Simulation summary

With GLLB-SC, we obtain for a free-standing 2D crystal of BiSbS₃ a theoretical direct band gap of 2.514 eV. With GW (G0W0 from PBE), we obtain for h-BN (P63/mmc) (+2.4% uniaxial strain along [11-20]) a theoretical direct band gap of 5.028 eV. Measurements on BN (hexagonal layered, P63/mmc) find a smallest direct gap of 6.36 eV (film, 300 K, photocurrent excitation spectroscopy). Calculations on cubic InAlO₃ (Pm3̄m) (same cell size and shape as YAlO₃) with DFT (PBE) yield a theoretical band gap of 0.00 eV. Calculations on Ti4Co7Ge3Si3 (R3m) with LAK yield a density of states N(E) averaged over approximately EF ± 0.4 eV of 0.740 states/eV per atom. With DFT (PBEsol), we obtain for Ta2Co12P7 (P-6) an average volume per atom of 10.9 Å³/atom. With DFT (r2SCAN), we obtain for Au4N3Br2Cl (C2) a theoretical band gap of 0.00 eV. With TPSS, we obtain for tetragonal Pb₂TiTaO₆ (P4/mmm) (-1% strain applied along the [100] axis) a theoretical band gap of 0.00 eV. With r2SCAN+rVV10, we obtain for hexagonal LaIr₃Si₂ (P6/mmm) a formation enthalpy of -1.00 eV/atom. Calculations on a sheet of Sn2SeS3 (+0.75% biaxial strain in its plane) with revPBE yield a CBM depth below vacuum of 5.19 eV. Calculations on TiMoSi4 (Amm2) (+2.4% biaxial strain in the (100) plane, other dimensions held) with SevenNet-l3i5 (machine-learned potential) yield an E(ε) − E(0) of 18.66 meV atom⁻¹ and a mean in-plane normal stress in the tension-positive convention of 8.323 GPa. Calculations on monoclinic Ti₃VO₈ (Cm) ((001) in-plane biaxial strain of -2%) with DFT (r2SCAN) yield an average volume per atom of 11.6 Å³/atom. Calculations on trigonal SnPtS₄ (P3̄m1) with PBE+D3(BJ) yield an electron band mass of 0.41 m0. With DFT (PBE), we obtain for tetragonal lanthanum dicarbide (under 2 GPa) a lowest ω_opt(Γ) (< 0 if imaginary) of 283.2 cm^-1. Calculations on monoclinic Ge₂BiSbTe₅ (Cm) ((010) in-plane biaxial strain of +2%) with DFT (PBE) yield an average volume per atom of 34.3 Å³/atom. Calculations on Pt10Zn3Sn3 (Amm2) (-2.4% biaxial strain in the (100) plane) with SevenNet-0 (machine-learned potential) yield an average volume per atom of 16.4 Å³/atom. Calculations on orthorhombic TaNb₂BiO₁₀ (Amm2) (same cell size and shape as TaNb₂VO₁₀) with DFT (r2SCAN) yield an avg. NN distance rNN of 1.869 Å and a Bi-site bond length averaged over the 5 nearest neighbours of 2.010 Å. With PBE+D3(BJ), we obtain for trigonal WTiSSe₃ (P3m1) an average volume per atom of 19.7 Å³/atom. Calculations on rhombohedral ordered Sc₀.₅Al₀.₅N (R3̄m) with GW (G0W0 from PBE) yield a theoretical band gap of 1.96 eV. Calculations on trigonal Cu₂HgSiO₄ (P3̄m1) with SevenNet-l3i5 (machine-learned potential) yield a bulk modulus B0 of 146 GPa. With r2SCANh, we obtain for orthorhombic MgBe₄SSe₄ (Imm2) a theoretical direct band gap of 3.543 eV. Calculations on orthorhombic ZrTa₃C₄ (Pmm2) with DFT (r2SCAN) yield a density of states N(E) averaged over approximately EF ± 0.2 eV of 0.710 states/eV per atom. Calculations on orthorhombic tridymite (silicon dioxide) (C222₁) (-1% strain applied along the [100] axis) with DFT (PBEsol) (remark: doubtful) yield a harmonic average of the effective mass of holes over crystal directions of 2.432 m0. With DFT (PBEsol), we obtain for tetragonal iron (I4/mmm) (+6.75% [100]/[001] shear strain) a magnetic moment of 0.00 μB per atom. In experiments on Fe (bct, I4/mmm), the saturation moment per atom is 2.2 μB (40 K, 0.8 nm film on MgO(001), Au capped, polarised neutron reflection). With MACE-MPA-0 (machine-learned potential), we obtain for orthorhombic SRO (Cmcm) a ΔE (vs. I4/mcm phase) of 27.16 meV atom⁻¹.